| Formula | Space group | System | observed | Functional | Remark | Result |
|---|---|---|---|---|---|---|
| Zr2V3W | R-3m | - | - | r2SCAN | - | heat of formation 0.0 eV atom⁻¹ |
| PtNiO₄ | P3̄m1, trigonal | superlattice period 3 + 3 | - | r²SCAN+rVV10 | - | heat of formation -0.7 eV atom⁻¹ |
| RuFeV₂ | Pmma, orthorhombic | superlattice period 4 + 4 | - | r2SCAN | doubtful: it includes the strain energy of another functional's geometry | heat of formation -0.2 eV atom⁻¹ |
| Hf2Ru2SiGe | P-6m2 | 1 + 1 superlattice | - | optB88-vdW | - | heat of formation -0.6 eV atom⁻¹ |
| ordered Mo₀.₅W₀.₅IrCo₂ | Amm2, orthorhombic | superlattice period 1 + 1 | - | MACE-MPA-0 (machine-learned potential) | - | volume per atom 13 Å^3/atom |
| RuNiNb₂ | P4/mmm, tetragonal | superlattice period 1 + 1 | - | HSE06 | doubtful: it includes the strain energy of another functional's geometry | heat of formation -0.2 eV atom⁻¹ |
| ZnCd5SeSTe4 | P3m1 | 2 + 2 superlattice | - | SCAN+rVV10 | doubtful: it includes the strain energy of another functional's geometry | heat of formation -0.5 eV atom⁻¹ |
| Cu2AuGaSe2S2 | Fmm2 | 1 + 1 superlattice | - | r2SCAN | - | mass per unit volume 6.208 g/cm³; average nearest-neighbor distance 2.323 Å; length of lattice vector a 7.780 Å; unit-cell edge length b 7.830 Å; length of lattice vector c 10.82 Å; average distance between Se and its 4 nearest neighbours 2.443 Å |
| ordered Hf₀.₅Zr₀.₅NiSiGe | Pm, monoclinic | superlattice period 2 + 2 | - | HSE12 | - | volume per atom 15 Å^3/atom |
| AgPd₂Fe | P4/mmm, tetragonal | - | - | MACE-MPA-0 (machine-learned potential) | - | volume per atom 15 Å^3/atom |
| PbSnCa₂AsP | Pm, monoclinic | superlattice period 2 + 2 | - | PET-OMAD-S (machine-learned potential) | - | polycrystalline shear modulus in the Voigt-Reuss-Hill approximation 23.03 GPa; E_Hill 58.77 GPa; Poisson's ratio (Voigt–Reuss–Hill average) 0.276; aggregate compressional wave velocity VP 3.734 km/s; transverse wave speed cT in a polycrystalline solid 2.078 km/s; Debye temperature from elastic wave velocities 230.9 K |
| MnFe2Ge | P4/mmm | - | - | PET-OMat-S (machine-learned potential) | - | polycrystalline shear modulus in the Voigt-Reuss-Hill approximation 67.41 GPa; E_Hill 178.3 GPa; single-crystal elastic constant C11 223.3 GPa; single-crystal elastic constant C12 161.9 GPa; single-crystal elastic constant C13 138.1 GPa; single-crystal elastic constant C33 197.0 GPa |
| ZnCrHf₂ | P4/mmm, tetragonal | - | - | MACE-MPA-0 (machine-learned potential) | - | volume per atom 18 Å^3/atom |
| Ba₃STeSe | P2/m, monoclinic | superlattice period 1 + 1 | - | LDA | doubtful: it includes the strain energy of another functional's geometry | heat of formation -2.0 eV atom⁻¹ |
| ordered Zr₀.₅Ti₀.₅Te₂ | C2/m, monoclinic | - | - | OFR2 | doubtful: it includes the strain energy of another functional's geometry | heat of formation -0.9 eV atom⁻¹ |
| rock-salt tin telluride | Fm3̄m, cubic | - | formation enthalpy = -14.5 kcal/mol (298 K) | PET-OMat-S (machine-learned potential) | - | heat of formation -0.3 eV atom⁻¹ |
| RbCuC2 | P42/mmc | - | - | MS-PBEl | - | heat of formation 0.3 eV atom⁻¹ |
| CMo₂ | P3̄m1, trigonal | - | CMo2 (phase not stated): formation enthalpy = -10.9 kcal/mol, or -0.158 eV/atom (298 K) | PET-MAD-S 1.6 (machine-learned potential) | - | heat of formation -0.1 eV atom⁻¹ |
| Mg2Cd2CoCu3 | P4mm | 1 + 1 superlattice | - | PBEsol | - | volume per atom 15 Å^3/atom |
| ordered HfAuIn₀.₅Ga₀.₅ | R3m, rhombohedral | superlattice period 1 + 1 | - | PBEsol | - | heat of formation -0.5 eV atom⁻¹ |
| Zr2Cu2SiGeP2 | P-4m2 | 1 + 1 superlattice | - | PET-OMAD-S (machine-learned potential) | - | polycrystalline shear modulus in the Voigt-Reuss-Hill approximation 83.83 GPa; E_Hill 208.2 GPa; frequency of the highest optical mode at Γ in the computed cell 321.7 cm-1; Poisson's ratio (Voigt–Reuss–Hill average) 0.241; aggregate compressional wave velocity VP 6.143 km/s; transverse wave speed cT in a polycrystalline solid 3.586 km/s |
| PbZnSeTe | - | sheet, two layers, turned 180°, Se over Zn | - | r²SCAN+D3(BJ) | doubtful | EA 4.3 eV |
| CdAgScP₂ | P3m1, trigonal | - | - | PET-OMat-S (machine-learned potential) | - | bulk modulus K 81 GPa |
| CoRuCuAl2 | Pmn21 | 2 + 2 superlattice | - | PET-OMat-S (machine-learned potential) | - | volume per atom 13 Å^3/atom |
| zinc selenide | P4₂/mnm, tetragonal | - | ZnSe (F-43m): volume = 22.55 Å³/atom (diffraction) | PBEsol | - | volume per atom 24 Å^3/atom |
| SnZrHf₂S₇Te | Pm, monoclinic | superlattice period 2 + 2 | - | rev-vdW-DF2 | - | volume per atom 24 Å^3/atom |
| scandium monotelluride | P6₃/mmc, hexagonal | - | volume = 24.71 Å³/atom (293 K, diffraction) | r2SCAN | - | volume per atom 25 Å^3/atom |
| Bi₂Pb₂S₅ | - | 2D slab, parallel-stacked bilayer with S directly above non-interfacial S | - | r²SCAN+rVV10 | - | bilayer E_bind per unit area 0.275 J/m^2 |
| MoTiS₂Se₂ | P3m1, trigonal | - | - | LDA | - | density of states N(E) averaged over approximately EF ± 0.4 eV 0.304 states/eV per atom |
| NiMnZr₈ | C2/m, monoclinic | superlattice period 2 + 2 | - | r2SCAN | - | density of states N(E) averaged over approximately EF ± 0.4 eV 1.023 states/eV per atom |
| CuAgSc₂ | Cmcm, orthorhombic | - | - | r2SCAN | - | volume per atom 19 Å^3/atom |
| CoMnN₂ | P4̄m2, tetragonal | superlattice period 1 + 1 | - | r2SCAN | - | density of states N(E) averaged over approximately EF ± 0.4 eV 0.733 states/eV per atom |